HSE06@PBE run on rutile SnO2(100) (No. 136), 11.9 Å film finished: ionization energy = 9.33 eV; vs experimental value: SnO2 (P42/mnm): ionisation energy 7.9 eV
r2SCAN+rVV10+SOC run on Pt3CuAl4 (R3), Sn substituting for Al (next to 1 Cu and 6 Pt), 25% Sn finished: density of states within about 0.4 eV of the Fermi level = 0.271 states/eV per atom
DFT (PBEsol) run on RbZrFeAs2 (rubidium zirconium iron arsenide) (No. 119), (100) face, 4.2 Å film (remark: doubtful) finished: distance between the film's outermost nuclei = 5.230 Å
r2SCAN meta-GGA run on Sr2TiRuO6 (P4/mmm), La substituting for Sr, 1 in 8 finished: substitution energy = -1.93 eV
DFT (PBE) run on Sc2O3 (scandium oxide) (No. 148), (11-20) face, 8.1 Å film finished: electron affinity = 2.53 eV
r2SCAN meta-GGA run on TaWSi4 (tantalum tungsten silicide) (No. 12), neutral Si antisite on the W site, 36-atom cell finished: density of states within about 0.4 eV of the Fermi level = 0.211 states/eV per atom
PET-OMat-S (machine-learned potential) run on CuCrAsBr(11-20) (No. 160), 7.4 Å film finished: surface energy = 0.11 J/m²
rev-vdW-DF2 run on NiPS3 (No. 12), neutral S antisite on the Ni site, 30-atom cell, from the pure elements finished: formation energy = 2.73 eV
r2SCAN meta-GGA run on Zr6CN3 (No. 146), neutral N vacancy (site 1 of 3), 30-atom cell finished: density of states within about 0.4 eV of the Fermi level = 0.577 states/eV per atom
PET-OMat-S (machine-learned potential) run on CrWN2 (P-3m1) finished: volume = 9.4 Å³ per atom
MACE-MPA-0 (machine-learned potential) run on Y2AlPbSi2 (yttrium aluminum lead silicide) (No. 2) finished: volume = 22.2 Å³ per atom
PW91 run on RuIr intermetallic (No. 166), (11-20) face, 6.8 Å film finished: density of states within about 0.2 eV of the Fermi level = 1.400 states/eV per atom
DFT (PBEsol) run on fluorite-type CoSi2(111) (No. 225), 9.2 Å film finished: mean distance to the nearest neighbour = 2.286 Å, distance between the film's outermost nuclei = 7.516 Å, shortest distance between two atoms = 2.267 Å
MACE-MPA-0 (machine-learned potential) run on Zr2CN (No. 166), substitutional O on the N site, 1 in 7 finished: substitution energy = -1.92 eV
DFT (PBEsol) run on NbNiSi (niobium nickel silicide) (No. 216), substitutional Fe on the Ni site, 1 in 8 finished: lattice constant a = 5.610 Å, mean distance from the doped site to its 8 nearest neighbours = 2.403 Å, change in volume per atom = -0.266 %
PBE+D3(BJ) run on Bi3Se4 (bismuth selenide) (No. 166) finished: volume = 28.3 Å³ per atom; vs experimental value: volume 29.67 Å³/atom (diffraction)
HSEsol run on TaP (tantalum phosphide) (No. 109), (110) face, 8.3 Å film (remark: doubtful: the step to a band edge, which was taken from another method's bands, may not hold here) finished: calculated smallest direct gap = 0.402 eV
r2SCAN meta-GGA run on ordered In0.6Ga0.2Al0.2P0.4As0.6 (No. 8) finished: formation energy = -0.44 eV per atom
DFT (PBE) run on CoPtNi intermetallic (No. 10) finished: volume = 12.7 Å³ per atom
r2SCAN meta-GGA run on ordered Mg0.5Cd0.5S (No. 122), neutral Cd vacancy, 32-atom cell finished: net spin moment of the cell = 2 μB, largest spin moment on one atom = 0.309 μB
rVV10 run on GeBiSbTe4 (No. 160) finished: formation energy = -0.14 eV per atom
r2SCAN meta-GGA run on BaPb3 intermetallic (No. 166) finished: volume = 34.3 Å³ per atom
r2SCAN+D3(BJ) run on CdZn3O4 (P3m1), neutral O vacancy (site 3 of 8), 48-atom cell finished: calculated widest gap near the Fermi level = 0.533 eV, calculated gap between filled and empty levels = 0.533 eV; vs experimental value: CdZn3O4 (alloy, P63mc): band gap 2.46 eV (film, near-band-edge luminescence)
r2SCAN meta-GGA run on ordered LuAl0.5Ga0.5B4 (No. 38) finished: lattice constant a = 3.557 Å, lattice constant b = 9.245 Å, lattice constant c = 7.257 Å